Calculated properties

- KSbS2 in C2/c: r2SCAN+rVV10 volume 28.6 Å³/atom
- MgIn4Se7 in P21: HSEsol volume 28.2 Å³/atom
- (SF3)(BF4) (trifluorosulfonium tetrafluoroborate) in Pnma: r2SCAN+rVV10 volume 12.3 Å³/atom; vs lab value: volume = 13.77 Å³/atom (diffraction)
- AlSiHSe in P-3m1: r2SCAN+rVV10 volume 20.9 Å³/atom
- Zr3Nb2Zn in P4mm: DFT-r2SCAN volume 20.0 Å³/atom
- SnCdCu4 in P6_3mc: DFT-r2SCAN volume 14.6 Å³/atom
- Te2S in C2: DFT-r2SCAN volume 32.1 Å³/atom
- Re2Rb4O9 in C2: DFT-r2SCAN volume 19.0 Å³/atom
- MnNiF6 in R-3: r2SCAN+U volume 11.5 Å³/atom
- MoO3 (molybdenum trioxide) in C2/m: r2SCAN+rVV10 volume 13.4 Å³/atom; vs lab value: MoO3 (Pnma): volume = 12.68 Å³/atom (diffraction)
- Er4Co3B16 in Pmm2: DFT-r2SCAN volume 9.7 Å³/atom
- Li2InGaTe4 in I-4: r2SCAN+rVV10 volume 31.1 Å³/atom